BaCuFeF7 (Cc): calculated and measured properties

Volume: calculated: r²SCAN 13.29 Å³/atom; r²SCAN+U 13.18 Å³/atom | experiment: 13.19 Å³/atom (diffraction)